Computed values

β-PbO2, +1.2% equibiaxial strain in (100) by r2SCAN -> lowest optical-branch frequency at the BZ center (negative for an imaginary mode) 59.78 cm-1
manganese rhenium gallium silicide MnRe3Ga4Si4 (I4mm), +3% strain applied along the [110] axis by r2SCAN -> average strain perpendicular to the loading direction -0.695 %
aluminum antimonide AlSb (F-43m), -3% strain applied along the [111] axis by LDA -> cell volume per atom 28.0 Å³ per atom; vs experiment: unstrained AlSb (F-43m): volume = 28.86 Å³/atom (diffraction)
yttrium nickel boride YNiB2 (Amm2), +2.25% strain applied along the [100] axis by r2SCAN+rVV10 -> cell volume per atom 13.7 Å³ per atom
intermetallic Mg2Ir3Zn3 (Amm2) by PBEsol -> elastic Debye temperature θD 319.5 K
Rb2Li2SnO4 (C2/m) by PBEsol+D3(BJ) -> cell volume per atom 13.1 Å³ per atom
barium scandium zirconium oxide Ba2ScZrO6 (C2/m), same cell size and shape as Ba2YZrO6 by AM05+U -> density of states N(E) averaged over approximately EF ± 0.2 eV 0.713 states/eV per atom
MgAl2Se4 (P-42m) by PET-MAD-S 1.6+D3(BJ) (machine-learned potential) -> Hill-averaged shear modulus GH 23.97 GPa, Hill Young's modulus EH 61.19 GPa, c11 68.42 GPa, c12 46.92 GPa, c13 30.39 GPa, c33 62.54 GPa
intermetallic Ta2BeNb3 (R-3m) by mBEEF -> density of states N(E) averaged over approximately EF ± 0.2 eV 0.884 states/eV per atom
CuCl3 (C2/m), -2.4% uniaxial strain along [001] by rVV10 -> magnetic moment per atom 0.00 Bohr magnetons per atom
MgSbO2F (P21/m), +1% strain applied along the [001] axis by r2SCAN+rVV10 -> lattice parameter a 4.667 Å, b-axis length 3.872 Å, unit cell dimension c 7.261 Å, volumetric mass density 4.990 g/cm3, mean NN distance 1.966 Å, min. Mg–1NN distance 1.883 Å
TaPtGa (F-43m), +2% uniaxial strain along [110] by PBEsol -> cell volume per atom 18.0 Å³ per atom
Sn2Si3 (Imm2), at 6 GPa by HSE06 -> computed energy gap 0.00 eV
lanthanum gold cadmium antimonide LaAuCdSb2 (P3m1) by r2SCAN0 -> cell volume per atom 29.5 Å³ per atom
copper cadmium gallium selenide CuCd2GaSe4 (I-4), -3.6% equibiaxial strain in (110) by PBEsol -> cell volume per atom 23.6 Å³ per atom
BaSrWAlO6 (F-43m) by r2SCAN -> computed energy gap 0.00 eV